Calculated properties

[AM05] Rh3V2 (Immm), at a pressure of 16 GPa: volume = 12.6 A^3/atom
[PET-OMAD-S (machine-learned potential)] Sc2SiGe (Amm2): volume = 18.1 A^3/atom
[r2SCAN+SOC] CuPt3Ca2 (R-3m): volume = 18.0 A^3/atom
[DFT-PBEsol] TiWTa2C4 (Cmmm): volume = 10.5 A^3/atom
[DFT-HSE06] tantalum(III) nitride (TaN) (P63/mmc): volume = 10.5 A^3/atom; vs experimental value: volume = 9.89 Å³/atom (diffraction)
[DFT-r2SCAN] Ga3NAs2 (P3m1), (10-10) in-plane biaxial strain of +1.2%: volume = 19.1 A^3/atom
[DFT (LDA)] CaTiCu2 (P4/mmm): volume = 16.4 A^3/atom
[MACE-MPA-0 (machine-learned potential)] PdFeOTe (P4/nmm), -1.5% uniaxial strain along [110] (remark: doubtful: this method may have relaxed the cell to another structure than the given one): volume = 17.3 A^3/atom
[PET-OMAD-S (machine-learned potential)] Au2In3Sn (R3m): volume = 23.6 A^3/atom
[DFT-HSE06] CoIrMnGe (F-43m), at a pressure of 12 GPa: volume = 12.5 A^3/atom
[MACE-MPA-0 (machine-learned potential)] Al4SrBaO8 (P1): volume = 15.0 A^3/atom
[DFT-PBEsol] GaHf2N (R3m), at a pressure of 2.5 GPa: volume = 15.0 A^3/atom
[DFT-PBEsol] LiLaCoCu (C2): volume = 18.1 A^3/atom
[DFT-r2SCAN] OsThH6 (R-3m), at a pressure of 4 GPa: volume = 8.4 A^3/atom
[DFT-PBEsol] Cd6Ni3RhCo2 (Immm): volume = 14.6 A^3/atom
[optB88-vdW] Pt2Ge2TeS (P21): volume = 20.0 A^3/atom
[DFT-PBEsol] lead pyroantimonate (Pb2Sb2O7) (Imma): volume = 14.0 A^3/atom; vs experimental value: Pb2Sb2O7 (Fd-3m): volume = 12.78 Å³/atom (diffraction)
[PET-OMat-S (machine-learned potential)] NiV5 (P2/m), (001) in-plane biaxial strain of +1%: volume = 13.1 A^3/atom
[DFT-HSE06] CGe2Si2 (Imm2): volume = 16.8 A^3/atom
[PET-OMat-S (machine-learned potential)] Al3Fe2Mn (P4/mmm): volume = 12.2 A^3/atom
[DFT-PBEsol] Sr2ZnPbTe4 (P2/m): volume = 32.3 A^3/atom
[PET-MAD-S 1.6 (machine-learned potential)] zinc-blende cadmium(II) selenide (F-43m), (110) in-plane biaxial strain of +2%: volume = 29.4 A^3/atom; vs experimental value: unstrained CdSe (P63mc): volume = 28.05 Å³/atom (diffraction)
[DFT-r2SCAN] ordered In0.5Al0.5Sb (P-4m2), (001) in-plane biaxial strain of -1%: volume = 31.9 A^3/atom
[DFT-r2SCAN] Ag4Rb3KSe4 (I4mm): volume = 27.8 A^3/atom